DFT results

Crystal & Symmetry & observed & Method & Remark & Compression modulus [GPa] \\
\hline
PdHfBa$_2$O$_6$ & No. 225 & - & DFT (PBEsol) & - & 171 \\
CaCdV2O7 & C2 & - & r2SCAN meta-GGA & - & 87 \\
Cu$_2$RhSc & No. 123 & - & HSE06 hybrid DFT & - & 139 \\
ZrNiSb & P63mc & - & PET-OMat-S (machine-learned potential) & - & 113 \\
Al$_4$Pd$_2$CaBa & No. 38 & - & HSE06 hybrid DFT & - & 51 \\
AlIn$_3$P$_3$Sb & No. 160 & - & MACE-MPA-0 (machine-learned potential) & - & 61 \\
AlGa$_4$BN$_6$ & No. 146 & - & PET-OMAD-S (machine-learned potential) & - & 206 \\
GdCuMnGe2 & I-4m2 & - & r2SCAN meta-GGA & - & 97 \\
Pt$_2$Sn$_3$S$_8$Se$_2$ & No. 156 & - & HSE06+D3(BJ) & - & 50 \\
Sn$_2$Ge$_4$SeTe$_5$ & No. 156 & - & DFT (PBEsol) & - & 43 \\
RbIn4I5 & I4/m & - & PBE0+SOC & - & 13 \\
SnPbC3Si3 & Pm & - & HSE06 hybrid DFT & - & 49 \\
Al$_2$B$_6$N$_5$P$_3$ & No. 156 & - & GFN1-xTB (tight binding) & - & 190 \\
Ti$_2$Hf$_2$CN$_3$ & No. 156 & - & DFT (PBEsol) & - & 268 \\
IrAlLi$_2$O$_4$ & No. 10 & - & N12 & - & 148 \\
PbCd$_2$SiPAs$_3$ & No. 1 & - & DFT (PBEsol) & - & 59 \\
TaB$_2$ & No. 166 & TaB2 (AlB2-type hexagonal, P6/mmm): bulk modulus = 336.3 GPa (powder, equation of state from high-pressure X-ray diffraction) & r2SCAN meta-GGA & - & 264 \\
NbAlO$_4$ & No. 216 & - & DFT-LDA & - & 97 \\
SnSrTe$_2$ & No. 166 & - & DFT (PBEsol) & - & 40 \\
ThNa$_2$Rb$_2$O$_4$ & No. 12 & - & DFT (PBEsol) & - & 42 \\
ZnSiSb2 & I-42d & - & rev-vdW-DF2 & - & 49 \\
VTi3C2N2 & P4/mmm & - & SevenNet-0 (machine-learned potential) & - & 299 \\
AlPdRhZr & No. 119 & - & DFT (PBEsol) & - & 180 \\
Lu$_2$PbO$_4$ & No. 63 & - & MACE-MPA-0 (machine-learned potential) & doubtful: the cell is unstable against strain in DFT & 110 \\